Simulation summary

[PBE] trigonal sodium platinum carbide Na2PtC2 (P-3m1): average volume per atom = 18.8 Å³/atom
[PBE+D3(BJ)] orthorhombic ordered Cd0.75Hg0.25S0.5Se0.5 (Pmm2), biaxially strained by -1.5% in the (100) plane: average volume per atom = 26.7 Å³/atom
[PBEsol] tetragonal lithium silver chloride LiAgCl2 (P4/mmm): average volume per atom = 19.1 Å³/atom
[WC] hexagonal intermetallic PdAu3 (P-6m2): average volume per atom = 16.8 Å³/atom
[SevenNet-0 (machine-learned potential)] rhombohedral ordered Ge1.5Si1.5N4 (R-3m), biaxially strained by +0.5% in the (0001) plane: average volume per atom = 9.4 Å³/atom
[MS2] NiAs-type TiAs (P63/mmc): average volume per atom = 17.3 Å³/atom
[MACE-MPA-0 (machine-learned potential)] monoclinic ordered Cd0.75Hg0.25S (Pm): average volume per atom = 26.5 Å³/atom
[r2SCAN] SiO2 (Cc): average volume per atom = 15.1 Å³/atom; vs observed: volume = 14.74 Å³/atom (diffraction)
[r2SCAN] PbCd2SeTe2 (Imm2): average volume per atom = 36.8 Å³/atom
[LDA] monoclinic silver bismuth oxide AgBiO2 (P21/m): average volume per atom = 16.7 Å³/atom
[PET-OMat-S (machine-learned potential)] rhombohedral hafnium titanium niobium nitride Hf2Ti2NbN5 (R3m), biaxially strained by +0.5% in the (0001) plane: average volume per atom = 10.8 Å³/atom
[SevenNet-0 (machine-learned potential)] tetragonal scandium zinc germanide ScZn2Ge2 (I4/mmm): average volume per atom = 17.6 Å³/atom
[WC] cubic intermetallic LiPt (Pm-3m): average volume per atom = 12.4 Å³/atom; vs observed: LiPt (P-6m2): volume = 13.62 Å³/atom (diffraction)
[PBEsol] silicon: average volume per atom = 20.0 Å³/atom; vs observed: volume = 20.02 Å³/atom (300 K, diffraction)
[BLYP] hexagonal scandium nitride (P63/mmc): average volume per atom = 14.0 Å³/atom; vs observed: ScN (Fm-3m): volume = 11.46 Å³/atom (diffraction)
[r2SCAN] Ta2NbV3N6 (P-6), +2% biaxial strain in the (0001) plane: average volume per atom = 10.8 Å³/atom
[PBEsol] tetragonal rhenium molybdenum oxide ReMoO6 (P4212): average volume per atom = 13.2 Å³/atom
[PBEsol] tetragonal tungsten nitride W4N3 (I4/mmm): average volume per atom = 10.9 Å³/atom
[PBE] orthorhombic hafnium molybdenum cobalt silicide HfMoCo2Si2 (Pmc21): average volume per atom = 13.5 Å³/atom
[PBEsol] Pb2ZrTiO6 (Pmm2), +1.5% uniaxial strain along [100]: average volume per atom = 13.6 Å³/atom
[PBEsol] LuPb2AsS6 (P4/mmm): average volume per atom = 23.9 Å³/atom
[PET-OMAD-S (machine-learned potential)] TaMo4CN4 (P-6m2): average volume per atom = 10.1 Å³/atom
[rigid-ion Morse (force field)] monoclinic ordered Zr0.25Ti0.75O2 (Pm), +2% axial strain in the [100] direction (remark: doubtful): average volume per atom = 17.9 Å³/atom
[PBE] Sb2O3 (P-3m1): average volume per atom = 14.4 Å³/atom; vs observed: Sb2O3 (Fd-3m): volume = 17.10 Å³/atom (diffraction)